Calculated properties

ordered Ga0.75Al0.25Sb in Amm2, no. 38 (uniaxial [001] strain of +1.2%) was studied in PET-OMAD-S (machine-learned potential), where its strain energy equals 0.648 meV per atom and its uniaxial stress (tension positive) equals 0.597 GPa.
rock-salt InP in Fm-3m, no. 225 was studied in LDA, where its mean density of states in a window of roughly ±0.2 eV centred on E_F equals 0.554 states/eV per atom and its avg. Fermi velocity v_F equals 7.560 10⁵ m/s.
Ba3P2O2Se6 in P-3m1 (+1.5% biaxial strain in the (0001) plane, other dimensions held) was studied in HSE06, where its theoretical smallest direct gap equals 2.027 eV.
Cs3FI2 in P-3m1, no. 164 was studied in SevenNet-0 (machine-learned potential) (remark: doubtful: it relaxed to a cell whose proportions differ from the given one's by over 8%), where its elastic constant C44 equals 6.58 GPa and its ν (Hill average) equals 0.351.
Sr2Cu in Pnnm, no. 58 was studied in MS-PBEl, where its mean density of states in a window of roughly ±0.2 eV centred on E_F equals 0.681 states/eV per atom.
Within r²SCAN, CoNiB2 in Amm2, no. 38 (P = 8 GPa) is found to have a longest Co–neighbour distance in the first coordination sphere of 2.116 Å and a relative volume change of -2.529 %.
In experiments on Ge0.3Si0.7 (alloy, Fd-3m), the highest zone-centre phonon is 499 cm⁻¹ (film, Raman). Within HSE06, ordered Ge0.3Si0.7 in Imm2, no. 44 (uniaxial [010] strain of -0.5%) (remark: without LO-TO splitting) is found to have a highest Γ-point phonon frequency of 513 cm^-1.
Within r2SCAN+SOC, Cu2Al in Cmcm, no. 63 is found to have a mean density of states in a window of roughly ±0.2 eV centred on E_F of 0.272 states/eV per atom.
Within HSE06+D3(BJ), TaMoS3Te in P3m1, no. 156 (biaxial ε_∥ = -1%, (0001) plane) is found to have a theoretical VBM–CBM gap of 0.00 eV.
NbIr3Si4 in R3, no. 146 was studied in PBEsol, where its incompressibility equals 140 GPa.
Within SevenNet-l3i5 (machine-learned potential), Na2InBiCl6 in R3, no. 146 is found to have a Voigt–Reuss–Hill shear modulus of 4.99 GPa, an aggregate Young's modulus Y (VRH) of 13.44 GPa, an elastic constant C11 of 21.06 GPa, an elastic constant C12 of 12.78 GPa, an elastic constant C13 of 11.01 GPa and an elastic constant C33 of 20.15 GPa.
Within HSE06, ordered In0.5Ga0.5P0.25As0.75 in Pmm2, no. 25 is found to have a min. optical phonon freq. at Γ (imag. as negative) of 55.11 cm^-1.
Al6As5Sb in C222, no. 21 was studied in LDA, where its harmonic mean of the directional hole effective masses equals 0.254 mₑ.
Within r²SCAN, Ti2MoSi2 in C2/m, no. 12 (same cell size and shape as Ti2MoAl2) is found to have a mean density of states in a window of roughly ±0.2 eV centred on E_F of 0.952 states/eV per atom, a Drude plasma energy ħω_p averaged over directions of 3.777 eV and a mean ρ_0 × λ over crystal directions of 11.21 10⁻¹⁶ Ω m².
CdSnO3 in P21/m was studied in r²SCAN, where its formation energy per atom equals -1.54 eV atom⁻¹.
Within r²SCAN, Nb5Pd in Cmmm (-1% biaxial strain in the (010) plane) is found to have an a of 4.613 Å, a b-axis lattice constant of 13.65 Å, a c-axis lattice parameter of 3.287 Å, a mass per unit volume of 9.160 g cm⁻³, an average distance from each atom to its closest neighbor of 2.796 Å and a d_min(Nb–first shell) of 2.765 Å.